Simulation summary

[PBE+D3(BJ)] 3R-tungsten disulfide (R3m): direction-averaged hole mass mh (harmonic mean) = 0.623 mₑ [lab value: WS2 (single layer, P63/mmc): hole mass 0.39 m_e (monolayer, film, 300 K, parabolic fit of ARPES bands)]
[DFT (PBE)] tantalum pentoxide(110) surface (Cmmm), 7.3 Å film: CBM depth below vacuum = 3.94 eV [lab value: Ta2O5 (phase not stated): electron affinity 3.2 eV]
[DFT (PBEsol)] Mg3Ru2 (P4132), (001) surface, 7.0 Å film: work function Φ = 3.88 eV
[DFT (PBE)] ordered Hf0.5Ti0.5O2(100) surface (C2/m), 12.2 Å film: VBM depth below vacuum = 5.72 eV
[HSE06@PBE] Br6SnZn, freestanding sheet: calculated energy band gap = 3.22 eV
[DFT-LDA] anhydrite (calcium sulfate) (Cmcm), In incorporated on the Ca sublattice (InCa), 1 in 8 (remark: doubtful: it includes the strain energy of another functional's geometry): substitution energy E_sub = 6.46 eV
[r²SCAN+D3(BJ)] rock-salt hafnium carbide (Fm-3m), S incorporated on the C sublattice (SC), 1 in 27: density of electronic states g(E) within roughly 0.4 eV on either side of the Fermi level = 0.134 states/eV per atom
[DFT (PBEsol)] ordered Sr0.5Ca0.5Zn2P2(010) surface (C2/m), 6.0 Å film: calculated energy band gap = 0.76 eV
[DFT (PBE)] α-tin: lattice parameter a = 6.647 Å, mass per unit volume = 5.369 g/cm^3, mean NN distance = 2.878 Å, avg. distance from Sn to its 4 NNs = 2.878 Å [lab value: a = 6.489 Å (alpha), density 5.75 g/cm³ (grey tin, 293 K)]
[HSE06@PBE] ordered In0.75Ga0.25P(010) surface (Cm), 8.1 Å film: calculated Eg^dir = 2.248 eV [lab value: In0.75Ga0.25P (P63mc): band gap 1.6 eV (nanostructure, 10 K, photoluminescence assigned to band-to-band emission)]
[PBE+D3(BJ)] MoSTe (R3m), freestanding sheet, 2 layers (remark: doubtful: the gap is so narrow that the bands may be crossed or inverted): calculated Eg^dir = 0.473 eV
[PBE+D3] AgAuCu2Sn2(100) surface (I4mm), 4.2 Å film (remark: doubtful: it includes the strain energy of another functional's geometry): surface energy per unit area = 1.09 J/m2
[PET-MAD-S 1.6+D3(BJ) (machine-learned potential)] PbZnSe2 (R3m), sheet, 2 layers: cleaving energy = 0.29 J/m2
[PBE+D3(BJ)] rutile germanium dioxide(100) surface (P42/mnm), 17.7 Å film: CBM depth below vacuum = 6.32 eV
[DFT (PBEsol)] AsCa2Cl (P3m1), neutral Cl self-interstitial (Cl(i)), 36-atom cell: calculated largest gap near EF = 1.752 eV, calculated energy separation between the highest filled and lowest empty states = 0.000 eV
[DFT (PBE)] ferric oxide(0001) surface (R-3c), 8.9 Å film: largest on-site spin moment = 3.226 Bohr magnetons
[SevenNet-l3i5 (machine-learned potential)] MgCd2ZnS2O2 (Amm2): heat of formation = -1.15 eV per atom
[DFT (PBEsol)] calcium selenate (I41/a), N incorporated on the O sublattice (NO), 1 in 16: net μ_spin per cell = 1 Bohr magnetons, largest on-site spin moment = 0.520 Bohr magnetons
[r2SCAN meta-GGA] B2 LaZn, Al incorporated on the Zn sublattice (AlZn), 1 in 16: density of electronic states g(E) within roughly 0.4 eV on either side of the Fermi level = 0.917 states/eV per atom
[LAK] BiSbSeTe2, Sn substituting for Sb in a sheet, 1 in 4 (remark: doubtful): CBM depth below vacuum = 4.69 eV
[DFT (PBE)] AgAl (R-3m), (11-20) surface, 5.9 Å film: mean NN distance = 2.666 Å, geometric slab thickness excluding atomic radii = 4.343 Å, minimum nearest-neighbour distance = 2.638 Å
[DFT (PBE)] ordered Ge0.5Si2.5N4 (R-3m), neutral missing Si atom (VSi) (4-fold site), 28-atom cell: mean outward NN displacement Δr around the defect = 0.205 Å, largest atomic shift in the host crystal = 0.239 Å
[PET-MAD-S 1.6 (machine-learned potential)] F3HHf2Te2 (Fmmm): bulk modulus B = 67 GPa
[DFT (PBE)] AlBN2 (R3m), (11-20) surface, 4.3 Å film: surface energy per unit area = 1.57 J/m2